* PbGe2Si5 (space group I-42m): MN15-L hole mass (harmonic mean over directions) 0.195 m_e
* Sn6S5Se (space group C2/m), at the lattice parameters of Pb6S5Se: r2SCAN lowest optical phonon at the zone centre (negative if imaginary) -106.9 cm⁻¹
* YScGa2N4 (space group C2/m), on the lattice of YScIn2N4: N12-SX theoretical band gap 2.46 eV
* Cd4ZnSeTe4 (space group R3m): PET-OMat-S (machine-learned potential) volume 33.6 Å³/atom
* InSb (space group I4/m): TM theoretical band gap 0.00 eV; vs lab value: InSb (F-43m): band gap = 0.16 eV
* Heusler MnFe2Si, uniaxial [001] strain of +0.75%: MS0 density of states within about 0.2 eV of the Fermi level 0.399 states/eV per atom, mean Fermi velocity 1.957 10⁵ m/s, spin polarisation near the Fermi level 100 %, largest spin moment on one atom 2.472 μB, energy relative to the unstrained cell -18.93 meV/atom, uniaxial stress, positive in tension -8.865 GPa
* chalcopyrite MgSiP2 (space group I-42d), at 1.5 GPa: PBEsol lowest optical phonon at the zone centre (negative if imaginary) 110.3 cm⁻¹, mean lattice thermal conductivity at 300 K 15.38 W/(m K), lattice thermal conductivity across the c axis at 300 K 15.96 W/(m K), lattice thermal conductivity along the c axis at 300 K 14.23 W/(m K), mean lattice thermal conductivity at 300 K with a single isotope of each element 15.65 W/(m K)
* Mg2Hg2SeTe3 (space group P3m1), at the lattice parameters of Cd2Hg2SeTe3: r2SCAN (remark: doubtful: the gap is so narrow that the bands may be crossed or inverted) theoretical smallest direct gap 0.125 eV
* HfZr2Al (space group I4/mmm): PBEsol bulk modulus 107 GPa
* Au4In7Cu (space group P-43m): AM05 formation energy -0.15 eV/atom
* Ag3AlGa2O6 (space group C2/m): MACE-MPA-0 (machine-learned potential) formation energy -1.61 eV/atom
* ZrNbV4 (space group F-43m): WC volume 15.4 Å³/atom
* BaSrZn2SiSn (space group P3m1): r2SCAN+SOC theoretical band gap 0.00 eV
* VRu2Zn (space group Fm-3m), at 10 GPa: PET-MAD-S 1.6 (machine-learned potential) lowest optical phonon at the zone centre (negative if imaginary) 202.5 cm⁻¹
* YAg (space group Cmcm): HSE06 (remark: without LO-TO splitting) highest zone-center phonon frequency 143 cm-1
* Sc3Sb2Se (space group P-3m1), at the lattice parameters of Y3Sb2Se: r2SCAN resistivity times mean free path, ρλ (along c) 25.40 10⁻¹⁶ Ω m²
* Ca2Pd3As (space group R-3m): r2SCAN (remark: without LO-TO splitting) highest zone-center phonon frequency 234 cm-1
* W2CrMo3 (space group Amm2): PET-OMat-S (machine-learned potential) formation energy 0.04 eV/atom
* LaNiN (space group P42/mmc): BEEF-vdW formation energy -0.85 eV/atom
* Mg2PtPd (space group P4/mmm): SCAN density of states within about 0.2 eV of the Fermi level 0.195 states/eV per atom, mean Fermi velocity 11.89 10⁵ m/s
* CoC2N2S2 (space group C2/m): HISS largest spin moment on one atom 2.605 μB; vs lab value: ordered moment = 3.02 μB (for Co, at 1.5 K, by neutron diffraction, on a powder)
* Cr2O (space group P-3m1), at the lattice parameters of V2O: HISS theoretical band gap 0.00 eV
* CaNiGe (space group P4/nmm): LDA formation energy -0.63 eV/atom
* NaClF2 (space group C2/m): r2SCAN static dielectric constant 7.4